{"compound": "alpha-germanium selenide", "space_group": "Pnma", "measured": "smallest direct gap = 1.21 eV (orthorhombic layered, 300 K, photoreflectance)", "method": "rev-vdW-DF2", "theoretical minimum direct energy gap [eV]": 0.879}
{"compound": "1T-HfSe2", "space_group": "P-3m1", "system": "-0.5% biaxial strain in the (0001) plane", "method": "PBE+D3(BJ)", "average volume per atom [A^3/atom]": 24}
{"compound": "PtNi4Zn5", "space_group": "C2/m", "system": "-3% uniaxial strain along [100]", "method": "DFT-PBE", "average volume per atom [A^3/atom]": 13}
{"compound": "Ti2ZnSn", "space_group": "Pmmm", "system": "at 1.5 GPa", "method": "DFT-PBEsol", "remark": "without LO-TO splitting", "maximum zone-center phonon frequency (no LO-TO splitting) [cm⁻¹]": 272}
{"compound": "TiSi2C2Sn", "space_group": "P3m1", "method": "SevenNet-l3i5 (machine-learned potential)", "ΔEf [eV per atom]": 0.3}
{"compound": "Ga5As4Sb", "space_group": "R3m", "system": "-3% (10-10) biaxial strain", "method": "vdW-DF-C09", "average volume per atom [A^3/atom]": 24}
{"compound": "W3Ru", "space_group": "P2/m", "system": "+3.6% shear strain between [010] and [100]", "method": "TPSS", "average DOS within approximately ±0.2 eV of the Fermi level [states/eV per atom]": 0.858, "average Fermi velocity [10⁵ m/s]": 4.453}
{"compound": "TaNbC", "space_group": "P3m1", "method": "SevenNet-l3i5 (machine-learned potential)", "average volume per atom [A^3/atom]": 14}
{"compound": "AlB3N4", "space_group": "Pm", "system": "+1% uniaxial deformation along [100]", "method": "DFT-PBEsol", "theoretical band gap [eV]": 2.7}
{"compound": "HfNbO4", "space_group": "R-3m", "method": "DFT-PBE", "lattice parameter a [Å]": 3.562, "c-axis lattice parameter [Å]": 17.61, "ρ [g/cm³]": 8.634, "average nearest-neighbour interatomic distance [Å]": 2.180, "shortest interatomic distance involving Nb [Å]": 2.176}
{"compound": "Pb3Si3P8", "space_group": "P-6", "method": "DFT (LDA)", "average DOS within approximately ±0.4 eV of the Fermi level [states/eV per atom]": 0.400}
{"compound": "wurtzite zinc oxide", "system": "+3% uniaxial deformation along [0001]", "method": "PET-OMAD-S (machine-learned potential)", "strain energy [meV per atom]": 4.700, "applied uniaxial stress (σ > 0 for tension) [GPa]": 4.438}